Bi1 Nb1 O6 Sn2 [R3] was studied in optB88-vdW (remark: doubtful: it includes the strain energy of another functional's geometry), where its heat of formation equals -1.84 eV per atom.

FeGaO4 [I41md] was studied in CHGNet 0.3.0 (machine-learned potential) (remark: without LO-TO splitting), where its ω_max(Γ) equals 618 1/cm.

Within HSE06, Ag1 C2 Ge1 Mo4 [P6̄m2] is found to have a heat of formation of 0.05 eV per atom.

H1 Na1 S1 [Cmme] was studied in rev-vdW-DF2 (remark: doubtful: it relaxed to a cell whose proportions differ from the given one's by over 8%), where its direction-averaged hole mass mh (harmonic mean) equals 1.401 m_0.

Within PBEsol, HfFe2Al [Fm-3m] (-1% uniaxial strain along [110]) is found to have an electronic density of states near the Fermi level (within about 0.2 eV) of 1.018 states/eV per atom, a Fermi-surface average of vF of 2.097 10⁵ m/s, a DOS spin polarization near EF of -70.36 %, a maximum site-projected spin moment of 0.506 μ_B, an energy relative to the unstrained structure of 1.079 meV/atom and a uniaxial stress (tension positive) of -2.656 GPa.

Within HSE06, Ga5 Ru1 U1 [P4/mmm] (remark: not the ground state; doubtful: it includes the strain energy of another functional's geometry) is found to have a heat of formation of -0.53 eV per atom.

C2H6Cd [P21/c] was studied in r²SCAN+D3(BJ)-ATM+SOC, where its calculated minimum direct band gap equals 4.278 eV.

Ce1 Pt1 [Cmcm] (uniaxial [100] strain of +2.4%) was studied in PET-OMat-S (machine-learned potential), where its energy relative to the unstrained structure equals 2.185 meV/atom and its uniaxial stress (tension positive) equals 1.195 GPa.

1T-PtS₂ (+6.75% shear deformation between [112̄0] and [0001]) was studied in rVV10 (remark: doubtful: the gap is so narrow that the bands may be inverted), where its me* equals 0.25 m_0.

Cu4 Ni1 Sr1 [P6̄m2] was studied in r2SCAN, where its calculated bandgap equals 0.00 eV.

Fe1 V5 [Cmmm] was studied in HSE06, where its atomic volume equals 12.4 Å3/atom.

Within r²SCAN+D3(BJ), Ne [Fm3̄m] (P = 4 GPa) (remark: doubtful) is found to have a direction-averaged hole mass mh (harmonic mean) of 3.505 m_0.

Experimentally, Nb1 Sn2 (Fddd) at ambient pressure has a band gap of 0 eV (a metal, no gap). Nb1 Sn2 [Fddd] (P = 4 GPa) was studied in MS0, where its calculated bandgap equals 0.00 eV.

Al5 Co4 Pt1 [P4/mmm] (+0.8% biaxial strain parallel to (001)) was studied in SG4, where its electronic density of states near the Fermi level (within about 0.2 eV) equals 0.410 states/eV per atom, its energy relative to the unstrained structure equals 1.271 meV/atom and its direction-averaged in-plane stress σip (positive for tension) equals 2.122 GPa.

In experiments on B1 Mo2 (I4/mcm), the volume is 12.15 Å³/atom (diffraction). Within GAM, B1 Mo2 [P3̄1m] is found to have an atomic volume of 12.8 Å3/atom.

When S (Fddd) is measured, the volume is 25.78 Å³/atom (diffraction). Within MACE-MPA-0 (machine-learned potential), S [Pm3̄m] is found to have an atomic volume of 17.3 Å3/atom.

NbMo7 [P4/mmm] was studied in AM05, where its electronic density of states near the Fermi level (within about 0.2 eV) equals 0.551 states/eV per atom.

W2CrMo [P4/mmm] was studied in MACE-MPA-0 (machine-learned potential), where its heat of formation equals 0.05 eV per atom.

As measured, Ba1 O3 Zr1 (cubic perovskite, Pm-3m) has a band gap of 5.3 eV. Ba1 O3 Zr1 [I4/mcm] was studied in HSE06, where its calculated bandgap equals 4.75 eV.

Within GW (G₀W₀@PBEsol), Cs2 F6 Li1 N1 [Fm3̄m] (P = 6 GPa) is found to have a calculated bandgap of 5.05 eV.

Within PBEsol, Au2CdZn [P4/mmm] (started as Cmmm) is found to have a heat of formation of -0.18 eV per atom.

Within r²SCAN+D3(BJ), CH3Cl3Sn [Pnma] (at 2 GPa) is found to have a me* of 0.70 m_0.

Within r²SCAN+rVV10, Mo1 Re1 S4 [P6̄m2] (P = 1.5 GPa) is found to have an atomic volume of 17.5 Å3/atom.

Sr3In2O4Te2 [R-3m] (at 1.5 GPa) was studied in rVV10, where its electronic density of states near the Fermi level (within about 0.4 eV) equals 0.277 states/eV per atom.